rubidium fluoride [Fm-3m] was studied in HSE06@PBE, where its calculated energy gap equals 8.09 eV. In the lab, RbF (Fm-3m) shows a band gap of 10.3 eV (rock salt, mostly low-temperature values).

Within HSE06, GaS [P63mc] is found to have a calculated energy gap of 2.28 eV. When GaS (P63/mmc) is measured, the band gap is 2.5 eV.

RbZnScN2 [P-4m2] was studied in GW (G0W0@PBE), where its calculated energy gap equals 1.47 eV.

CuSnO$_2$ [P4mm] was studied in SCAN, where its calculated energy gap equals 0.00 eV.

Within PBE, MoH [P4$_2$/mmc] (on the lattice of TiH) is found to have a calculated energy gap of 0.00 eV.

RuAl2 [Fddd] (+2% uniaxial strain along [100]) was studied in GW (G0W0@PBE), where its calculated energy gap equals 0.92 eV. In the lab, unstrained RuAl2 (Fddd) shows a band gap of 0.3 eV (polycrystal, 95% dense, Arrhenius fit of resistivity above 500 K).

Within revPBE, a 2D sheet of GeBiSbTe4 (+0.5% biaxial strain in its plane) is found to have a calculated energy gap of 0.23 eV.

Within HSE06@PBE, GeSiN$_2$O [Cm] (+1.5% uniaxial strain along [010]) is found to have a calculated energy gap of 4.82 eV.